First-principles data

With r2SCAN-L, we obtain for CaIrO3-type iron sesquioxide ((010)-plane biaxial strain: +2.4%) a DOS within ~0.2 eV of E_F of 0.706 states/eV per atom, an electron spin polarization in an energy window around E_F of 5.69 % and a highest spin moment of any atom of 3.913 μB. In experiments on unstrained Fe2O3 (hematite, R-3c), the ordered moment is 4.9 μB (for Fe, bulk).

With r2SCAN, we obtain for Sc4Co2NiZn [#166] (+1.5% [1-100] uniaxial strain) a DOS within ~0.2 eV of E_F of 0.665 states/eV per atom, a total energy per atom referenced to zero strain of 1.357 meV atom⁻¹ and a tension-positive uniaxial stress of 1.861 GPa.

With OFR2, we obtain for IrSn4 [Ccce] (+2% uniaxial strain along [001], other dimensions held) (remark: doubtful) a DOS within ~0.2 eV of E_F of 0.419 states/eV per atom.

With r2SCAN, we obtain for ordered CoGa0.75Al0.25 [#166] (at p = 6 GPa) a DOS within ~0.2 eV of E_F of 0.539 states/eV per atom.

With PBEsol, we obtain for Zr5TaGe4 [#83] ((001)-plane biaxial strain: -1%) (remark: doubtful: the k-mesh, or the interpolation on it, may be too coarse) a DOS within ~0.2 eV of E_F of 0.654 states/eV per atom.

With r2SCAN, we obtain for CeRu2As2 [#139] a DOS within ~0.2 eV of E_F of 1.461 states/eV per atom, an electron spin polarization in an energy window around E_F of 61.63 % and a highest spin moment of any atom of 0.555 μB.

Calculations on Hg5S2Se2Te [#12] (in the Pb5S2Se2Te lattice) with r2SCAN (remark: doubtful: a control may not isolate what it is meant to, or may not be quite as described) yield a DOS within ~0.2 eV of E_F of 0.162 states/eV per atom.

With PBEsol, we obtain for LaNiCuSi2 [P4/nmm] (+0.5% biaxial strain in the (001) plane) a DOS within ~0.2 eV of E_F of 0.400 states/eV per atom, a total energy per atom referenced to zero strain of 0.491 meV atom⁻¹ and an average of the two in-plane principal stresses (tension taken as positive) of 0.946 GPa.

With TM, we obtain for Y3PbC [#221] ((110)-plane biaxial strain: -0.8%) a DOS within ~0.2 eV of E_F of 0.459 states/eV per atom, a total energy per atom referenced to zero strain of 1.872 meV atom⁻¹ and an average of the two in-plane principal stresses (tension taken as positive) of -1.565 GPa.

With PBEsol, we obtain for PbMoF6 [#87] a DOS within ~0.2 eV of E_F of 0.987 states/eV per atom, an electron spin polarization in an energy window around E_F of 100 % and a highest spin moment of any atom of 1.230 μB.

Calculations on rock-salt mercuric selenide [#225] (at p = 1.5 GPa) with mBEEF yield a DOS within ~0.2 eV of E_F of 0.509 states/eV per atom and a mean magnitude of the group velocity on the Fermi surface of 6.501 10⁵ m/s.

With LDA, we obtain for strontium copper tungstate (Sr2CuWO6) [#12] (remark: doubtful: the run may have ended in a false, metastable or unconverged electronic or spin state) a DOS within ~0.2 eV of E_F of 0.308 states/eV per atom and a highest spin moment of any atom of 0.000 μB. Experiment gives Sr2CuWO6 (I4/m) an ordered moment of 0.57 μB (for Cu, 3 K, high-flux neutron powder diffraction).

Calculations on YScNb3C4 [Cm] (+2.4% biaxial strain in the (001) plane) with r2SCAN+SOC yield a DOS within ~0.2 eV of E_F of 0.346 states/eV per atom.

With PBEsol+SOC, we obtain for UV2 [Fd-3m] (+3% uniaxial strain along [001]) a DOS within ~0.2 eV of E_F of 1.937 states/eV per atom, a total energy per atom referenced to zero strain of 7.290 meV atom⁻¹ and a tension-positive uniaxial stress of 4.805 GPa.

With PBEsol, we obtain for Pd2Al3 [#194] (at p = 6 GPa) a DOS within ~0.2 eV of E_F of 0.384 states/eV per atom.

Calculations on Sn3ZnS4 [R-3m] with TM yield a DOS within ~0.2 eV of E_F of 0.068 states/eV per atom.